Computed values

Task: estimate the vdW-DF-cx result for ordered In0.5Ga0.5S (#187) (remark: without LO-TO splitting).
Answer: highest-frequency Γ mode without LO–TO splitting 341 cm^-1

Q: What does MACE-MPA-0 (machine-learned potential) give for FeB-type titanium monosilicide (+1.5% axial strain in the [010] direction) (remark: without LO-TO splitting)?
A: The highest-frequency Γ mode without LO–TO splitting is 392 cm^-1.

Q: What does PET-OMat-S (machine-learned potential) give for PbGe2C3 (#156) (remark: without LO-TO splitting)?
A: The highest-frequency Γ mode without LO–TO splitting is 713 cm^-1.

In experiments on TaP (I41md) at ambient pressure, the highest zone-centre phonon is 411 cm⁻¹ (single crystal, Raman at room temperature).
Q: What does DFT (PBEsol) give for tantalum phosphide (#194) (pressure: 5 GPa) (remark: without LO-TO splitting)?
A: The highest-frequency Γ mode without LO–TO splitting is 446 cm^-1.

Q: What does GFN1-xTB (tight binding) give for Sn2Ge3Si7 (Cm) (remark: without LO-TO splitting)?
A: The highest-frequency Γ mode without LO–TO splitting is 454 cm^-1.

Q: What does PW91 give for ordered InP0.5As0.5 (#115) (biaxially strained by +2% in the (110) plane) (remark: without LO-TO splitting)?
A: The highest-frequency Γ mode without LO–TO splitting is 276 cm^-1.

Q: What does rigid-ion Morse (force field) give for MgZnSi2O6 (R3) (remark: without LO-TO splitting)?
A: The highest-frequency Γ mode without LO–TO splitting is 920 cm^-1.

Q: What does MACE-MPA-0 (machine-learned potential) give for ordered Sc0.8In0.2N (#166) (remark: without LO-TO splitting)?
A: The highest-frequency Γ mode without LO–TO splitting is 606 cm^-1.